{"formula": "In2H2FBr3", "sg": "#156", "xc": "r2SCAN+D3(BJ)", "remark": "doubtful", "electron effective mass [electron masses]": 0.79}
{"formula": "Zr2N2O", "sg": "I4/mmm", "case": "+1% biaxial strain in the (100) plane", "xc": "GLLB-SC", "remark": "doubtful", "electron effective mass [electron masses]": 0.44}
{"formula": "GeCl3F3Si", "sg": "#12", "case": "at a pressure of 3 GPa", "xc": "DFT (LDA)", "electron effective mass [electron masses]": 0.83}
{"formula": "bismuth oxyselenide", "sg": "#139", "case": "+1.5% strain along [100], no Poisson relaxation", "xc": "PBEsol+D3(BJ)", "remark": "doubtful: the gap is so narrow that the bands may be inverted", "electron effective mass [electron masses]": 0.15, "experiment": "unstrained Bi2O2Se (I4/mmm): electron mass 0.13 m_e (in the basal plane, Shubnikov-de Haas oscillations)"}
{"formula": "Li2CdGeSe3Te", "sg": "#8", "xc": "TASK", "remark": "doubtful", "electron effective mass [electron masses]": 0.37}
{"formula": "CdHfF6", "sg": "R-3", "xc": "DFT-PBEsol", "electron effective mass [electron masses]": 0.62}
{"formula": "barium lead titanium selenide BaPbTiSe4", "sg": "#11", "xc": "DFT-r2SCAN", "electron effective mass [electron masses]": 0.70}
{"formula": "Mg5ZnSe3Te3", "sg": "P3m1", "case": "-0.75% biaxial strain in the (11-20) plane", "xc": "HLE17", "electron effective mass [electron masses]": 0.23}
{"formula": "Zr2TiS4Se2", "sg": "P3m1", "xc": "r2SCAN+D3(BJ)", "remark": "doubtful: the gap is so narrow that the bands may be inverted", "electron effective mass [electron masses]": 0.51}
{"formula": "C8H6N2O2S4", "sg": "#2", "xc": "r2SCAN+rVV10", "electron effective mass [electron masses]": 0.95}
{"formula": "Pb3In2O5Se", "sg": "#123", "xc": "EV93", "electron effective mass [electron masses]": 0.20}
{"formula": "C8H12N4", "sg": "#2", "case": "uniaxial [001] strain of +1.2%", "xc": "rVV10", "remark": "doubtful", "electron effective mass [electron masses]": 3.68}